Simulation summary

## SeO2 [P4_2/mbc], (001) in-plane biaxial strain of -3%
MACE-MPA-0+D3(BJ) (machine-learned potential) results
remark: without LO-TO splitting
highest Γ-point phonon frequency: 860 cm^-1

## InZn2AgSe4 [I-42m]
PET-MAD-S 1.6 (machine-learned potential) results
remark: without LO-TO splitting
highest Γ-point phonon frequency: 215 cm^-1

## Al2Cu4HfSr [P-6m2]
MACE-MPA-0 (machine-learned potential) results
remark: without LO-TO splitting
highest Γ-point phonon frequency: 295 cm^-1

## MoP [P-6m2], +3.6% [11-20]/[0001] shear strain
optB88-vdW results
remark: without LO-TO splitting
highest Γ-point phonon frequency: 417 cm^-1
experiment: unstrained MoP (P-6m2): highest zone-centre phonon 409 cm⁻¹ (single crystal, Raman at room temperature)

## Mg8SeSTe6 [Pm], -2% uniaxial strain along [010]
PBEsol results
remark: without LO-TO splitting
highest Γ-point phonon frequency: 318 cm^-1

## CaMg2BN3 [P6_3/mmc], (0001) in-plane biaxial strain of -1%
PBEsol results
remark: without LO-TO splitting
highest Γ-point phonon frequency: 1729 cm^-1

## Fe9Ge [C2/m]
PET-OMat-S (machine-learned potential) results
remark: without LO-TO splitting
highest Γ-point phonon frequency: 298 cm^-1

## Hg5MgS2Te4 [P3m1]
r2SCAN results
remark: without LO-TO splitting
highest Γ-point phonon frequency: 271 cm^-1

## Ga2CO [P-4m2]
PET-OMat-S (machine-learned potential) results
remark: without LO-TO splitting
highest Γ-point phonon frequency: 698 cm^-1

## TlHI2 [C2/c]
LDA results
remark: without LO-TO splitting
highest Γ-point phonon frequency: 1043 cm^-1

## BaPbBiTaO6 [Cm]
PBEsol results
remark: without LO-TO splitting
highest Γ-point phonon frequency: 750 cm^-1

## TaS4 [P4/mcc]
PET-OMAD-S (machine-learned potential) results
remark: without LO-TO splitting
highest Γ-point phonon frequency: 384 cm^-1

## Mg3BeSTe3 [R3m]
PBEsol results
remark: without LO-TO splitting
highest Γ-point phonon frequency: 440 cm^-1

## MnMo2Ti [F-43m]
HSE06 results
remark: without LO-TO splitting
highest Γ-point phonon frequency: 295 cm^-1

## MgZn4O5 [I4/mmm], +0.75% biaxial strain in the (100) plane
PBEsol results
remark: without LO-TO splitting
highest Γ-point phonon frequency: 540 cm^-1

## CaLiRbSe2 [I-4m2]
PBEsol results
remark: without LO-TO splitting
highest Γ-point phonon frequency: 317 cm^-1